HSE gives filled skutterudite CeFe4P12 [Im-3] a volume of 14 Å³ per atom.
When HoIr2 (Fd-3m) is measured, a = 7.49 Å (diffraction). r2SCAN+D4 predicts that HoIr2 [No. 227] has a lattice constant a of 7.487 Å.
revPBE+D3 predicts that hcp scandium [No. 194] has a net moment of 0.0 μB per atom.
In experiments on CrTe2 (P-3m1), the saturation moment per atom is 0.7 μB (magnetisation). BEEF-vdW predicts that 1T-chromium ditelluride [No. 164] has a net moment of 0.8 μB per atom.
When Mg(OH)2 (P-3m1) is measured, the volume is 8.20 Å³/atom (diffraction). MS2 predicts that brucite magnesium hydroxide [No. 164] has a volume of 8 Å³ per atom.
Measurements on CaFeSi2O6 (C2/c) find a = 9.845, b = 9.029, c = 5.245 Å (single crystal, 298 K, single-crystal X-ray diffraction, on the paper's own axes). r2SCAN+U gives clinopyroxene CaFeSi2O6 a lattice constant a of 9.850 Å, a lattice constant b of 9.031 Å, a lattice constant c of 5.256 Å and a cell angle β of 104.67 degrees.
Experimentally, BiOI (P4/nmm) has a band gap of 1.76 eV. r²SCAN predicts that tetragonal BiOI [P4/nmm] has a calculated band gap of 1.9 eV.
Measurements on MgS (F-43m) find a = 5.62 Å (zincblende). AM05 gives zinc-blende magnesium sulfide a lattice constant a of 5.672 Å.